Computed values

* SnRh6GdB2 in Fm-3m: r2SCAN meta-GGA maximum on-site magnetic moment 7.03 μ_B, magnetisation μ_0M 0.52 T, magnitude of the spin polarisation P at the Fermi energy 19 %, energy change from FM to the most stable non-FM ordering 7 meV per magnetic atom
* ScNa3I2Br4 in C2/c: r²SCAN+rVV10 volume 31.4 Å^3/atom
* Tl2NiCoCl6 in P4/mmm: r²SCAN+U+rVV10 heat of formation -1.08 eV/atom
* TaHfAlO6 in C2/m: DFT (PBE) total magnetic moment per atom 0.00 μB/atom
* coccinite (HgI2): r²SCAN+D4 heat of formation -0.35 eV/atom [experiment: formation enthalpy = -25.2 kcal/mol (coccinite, red form)]
* TiCl3 in P-1: r²SCAN+rVV10 maximum on-site magnetic moment 0.62 μ_B, magnetisation μ_0M 0.00 T
* MnSbF8 in C2: HSE06 hybrid DFT heat of formation -2.41 eV/atom
* alpha-Cr2O3, transition: Néel: r²SCAN+U fit to orders, mean field T_N^MF (total-energy mapping) 295 K
* Sn3Gd5 in P63/mcm: r2SCAN meta-GGA volume 29.7 Å^3/atom
* Cr2MnO6 in P-1: r²SCAN+U volume 9.9 Å^3/atom
* calcite-type FeBO3 in R-3c, transition: Néel: r²SCAN+U fit to orders, mean field T_N^MF (total-energy mapping) 413 K
* Rh2MnHf in P4/mmm: r2SCAN meta-GGA volume 15.6 Å^3/atom
* NaBeF3 in Pbcm: HSE06 hybrid DFT theoretical VBM–CBM gap 9.44 eV
* AlSn2PO6 in P-31c, gap: HSE06, wavelength: 589, thickness: 500: an independent-particle absorption spectrum (r²SCAN+rVV10, shifted to HSE06's gap) theoretical absorption onset offset E_onset − E_g 1.73 eV, spread of the absorption onset energy E_onset between polarisations 0.26 eV, absorption coefficient at 589 nm 0.00 per μm, photovoltaic efficiency limit for an absorber thickness of 500 nm 0.1 %
* Ag3AuTe2 in Pc: r²SCAN+rVV10 volume 24.6 Å^3/atom [experiment: Ag3AuTe2 (I4132): volume = 23.30 Å³/atom (diffraction)]
* Ni2TiIrO6 in R3: r2SCAN meta-GGA total magnetic moment per atom 0.30 μB/atom